First-principles data

At the PBE+U level, SrCa₃V₂O₉ (space group #164) shows a unit-cell edge length a of 5.504 Å and a lattice constant c of 8.072 Å.
In experiments on Co2FeSi (Fm-3m), a = 5.647 Å (L2_1 full-Heusler). According to DFT (PBE), Heusler Co₂FeSi has a unit-cell edge length a of 5.621 Å, a crystal density of 7.548 g/cm^3 and a mean nearest-neighbour distance of 2.434 Å.
At the rev-vdW-DF2 level, ordered CrSe₀.₅Te₀.₅ (space group #99) shows a unit-cell edge length a of 3.552 Å, a lattice constant c of 6.402 Å, a crystal density of 6.384 g/cm^3, a mean nearest-neighbour distance of 2.473 Å, a minimum first-shell coordination distance d_min of Cr of 2.431 Å and a maximum first-shell Cr–neighbour separation r_max of 2.600 Å.
In experiments on unstrained Ir (fcc, Fm-3m), the density is 22.65 g/cm³ (0 K). According to DFT (PBE), hcp Ir (-1% biaxial strain in the (0001) plane) has a unit-cell edge length a of 2.722 Å, a lattice constant c of 4.497 Å, a crystal density of 22.13 g/cm^3, a mean nearest-neighbour distance of 2.722 Å, a minimum first-shell coordination distance d_min of Ir of 2.722 Å and a maximum first-shell Ir–neighbour separation r_max of 2.743 Å.
In the lab, unstrained KNbO3 (cubic perovskite, Pm-3m) shows a density of 4.634 g/cm³ (calculated from crystal structure). In the lab, unstrained KNbO3 (perovskite, Pm-3m) shows a = 4.007 Å (single lattice constant given, cubic cell implied). At the DFT (PBEsol) level, cubic perovskite KNbO₃ (-1.2% uniaxial strain along [111]) shows a unit-cell edge length a of 3.979 Å, a crystal density of 4.744 g/cm^3, a mean nearest-neighbour distance of 2.152 Å, a minimum first-shell coordination distance d_min of Nb of 1.990 Å, a maximum first-shell Nb–neighbour separation r_max of 1.990 Å and a mean transverse strain ε_trans of 0.349 %.
According to PBE+D3(BJ), PbTiCSn (space group #25) (at 2 GPa) has a unit-cell edge length a of 3.445 Å, a lattice parameter b of 3.490 Å, a lattice constant c of 7.026 Å, a crystal density of 7.583 g/cm^3, a mean nearest-neighbour distance of 2.254 Å and a minimum first-shell coordination distance d_min of Sn of 2.138 Å.
According to DFT (PBE), Li₃Te₄TaO₁₂ (space group #1) (-0.75% biaxial strain in the (001) plane) has a unit-cell edge length a of 5.632 Å, a lattice parameter b of 6.525 Å, a lattice constant c of 8.032 Å, a crystal density of 5.171 g/cm^3, a mean nearest-neighbour distance of 1.914 Å and a minimum first-shell coordination distance d_min of Li of 1.895 Å.
According to DFT (PBE), ErMn₂As₂ (space group #63) has a unit-cell edge length a of 4.062 Å, a lattice parameter b of 6.938 Å and a lattice constant c of 14.45 Å.